Q: What does DFT-PBEsol give for Mg3SSeTe [P3m1, no. 156]?
A: The volume is 27.1 Å³ per atom.

Q: What does DFT-PBEsol give for O on the N site (O_N) in MoTaCN [P-6m2, no. 187] (1 in 8)?
A: The density of states within about 0.4 eV of the Fermi level is 0.486 states/eV per atom.

Q: What does RPBE give for the (010) surface of ordered GeS0.5Se0.5 [Cm, no. 8] (5.8 Å film)?
A: The ionization potential is 4.56 eV.
Measurements on GeS0.5Se0.5 (alloy, Pnma) find an ionisation energy of 5.6 eV (XPS).

Task: estimate the DFT-PBE result for InAuPdPt [Pmm2, no. 25].
Answer: lowest optical phonon at the zone centre (negative if imaginary) 72.42 cm⁻¹

Q: What does DFT (LDA) give for the (11-20) surface of InF3 [R-3c, no. 167] (5.4 Å film)?
A: The ionization potential is 9.79 eV.

Q: What does DFT-PBE give for the (100) surface of MnMo [Cmmm, no. 65] (6.2 Å film)?
A: The surface energy is 2.52 J/m².

Q: What does PET-OMat-S (machine-learned potential) give for CoLuTeSe [P3m1, no. 156] (remark: doubtful: it relaxed to a cell whose proportions differ from the given one's by over 8%)?
A: The volume is 23.1 Å³ per atom.

Task: estimate the DFT-PBE result for the (010) surface of Sr3P4 [Fdd2, no. 43] (8.6 Å film).
Answer: ionization potential 3.16 eV

Q: What does DFT (r2SCAN) give for LiNa2N3O6 [Imm2, no. 44] (remark: doubtful: it includes the strain energy of another functional's geometry)?
A: The formation energy is -0.95 eV per atom.

Task: estimate the PET-MAD-S 1.6 (machine-learned potential) result for Ca2F3Cl [R3m, no. 160] (remark: without LO-TO splitting).
Answer: highest zone-center phonon frequency 380 cm⁻¹

Task: estimate the r²SCAN+D3(BJ) result for the (010) surface of ordered Sc0.75Al0.25N [C2/m, no. 12] (4.6 Å film).
Answer: electron affinity 3.03 eV

Task: estimate the PBE+D3(BJ) result for In on the Hg site (In_Hg) in defect chalcopyrite Ga2HgS4 (1 in 5) (remark: doubtful: it includes the strain energy of another functional's geometry).
Answer: substitution energy 0.22 eV

Q: What does HSE06@PBE give for AlN [P-6m2, no. 187]?
A: The calculated band gap is 2.88 eV.
Measurements on AlN (adamantine, P63mc) find a band gap of 6.2 eV (300 K).

Task: estimate the PET-OMat-S (machine-learned potential) result for HgCdAg2As2S6 [P1, no. 1].
Answer: volume 23.6 Å³ per atom

Task: estimate the DFT (LDA) result for a neutral Pb vacancy in PbSiGe2 [R3m] (28-atom cell).
Answer: density of states within about 0.4 eV of the Fermi level 0.288 states/eV per atom

Task: estimate the PET-OMat-S (machine-learned potential) result for Al substituting for Sn in a sheet of SnBiSbTe4 (1 in 4).
Answer: substitution energy 0.19 eV

Task: estimate the DFT-PBEsol result for Mg2GeSiN4 [P21, no. 4].
Answer: mean electron effective mass 0.30 electron masses

Task: estimate the PBE+D3(BJ) result for Mg4ZnCdO6 [Pm].
Answer: calculated widest gap near the Fermi level 2.500 eV and calculated gap between filled and empty levels 2.500 eV

Task: estimate the DFT-PBE result for the (10-10) surface of α-Ta2C [P-3m1, no. 164] (13.5 Å film).
Answer: work function 3.67 eV

Q: What does DFT-PBE give for Sc5AlN6 [P31m]?
A: The transverse speed of sound in a polycrystal is 4.391 km/s and the elastic Debye temperature is 621.5 K.

Q: What does DFT (r2SCAN) give for GaSe [C2/m, no. 12]?
A: The hole mass (harmonic mean over directions) is 0.321 m_e.
In experiments on GaSe (phase not stated), the hole mass is 0.5 m_e (density-of-states, approximate value, p-type, Hall constant).

Q: What does HSE06@PBE give for the (010) surface of Ta2O5 [Cmmm] (13.0 Å film)?
A: The calculated smallest direct gap is 3.856 eV.
In experiments on bulk Ta2O5 (Amm2), the band gap is 4.0 eV (powder, diffuse reflectance).

Task: estimate the HSEsol result for DyVO4 [I41/amd].
Answer: net magnetic moment 0.83 μB per atom

Task: estimate the PET-OMAD-S (machine-learned potential) result for the (11-20) surface of ordered Ta0.5Nb0.5N [P-6m2, no. 187] (7.4 Å film).
Answer: surface energy 2.57 J/m²